formula & space group & measured & functional & result \\
\hline
CsFeO2 & I-42d & CsFeO2 (Pbca): ordered moment 3.9 μB (for Fe, neutron powder diffraction) & r²SCAN & maximum magnetic moment on an individual atom 3.48 μ_B; saturation magnetization 0.00 T; energy of the lowest non-ferromagnetic order relative to the ferromagnetic state -488 meV per magnetic atom \\
tetragonal KLiSn4Te5 & #82 & - & PBE & mean atomic volume 33.0 Å^3/atom \\
orthorhombic CaCo2PtO6 & #65 & - & r²SCAN & computed electronic band gap 0.00 eV \\
LaYTe & I4/mmm & - & PBEsol with the coupling to phonons & Sommerfeld coefficient 10.53 mJ/(mol K²) \\
monoclinic YScSe2I2 & #11 & - & HSE06 & computed E_g^dir 2.56 eV \\
orthorhombic Pd5Ga3 & #65 & - & r²SCAN & volumetric mass density 10.56 g/cc; decomposition energy (negative if stable) 29 meV atom⁻¹; cohesive energy E_c 4.25 eV per atom; DOS at the Fermi level 0.34 per eV per atom \\
tetragonal BaPd2Si2 & #139 & - & r2SCAN, for the best-conducting or the mean polarisation & lowest plasmon energy for the electric field along the most conductive direction or averaged over directions 11.90 eV \\
ScTeCl & C2/m & - & HSE06 & computed electronic band gap 1.82 eV \\
orthorhombic Li2SiS3 & #36 & - & r²SCAN & mean atomic volume 19.6 Å^3/atom \\
rhombohedral Cd3In2Te6 & #146 & - & r2SCAN, averaged at 300 K & direction-averaged hole mass 1.143 m_e \\
cubic NaTmTl2 & #225 & - & r²SCAN & mean atomic volume 25.6 Å^3/atom \\
orthorhombic Y4B5C4 & #71 & - & r²SCAN & volumetric mass density 4.68 g/cc; decomposition energy (negative if stable) 48 meV atom⁻¹; DOS at the Fermi level 0.32 per eV per atom \\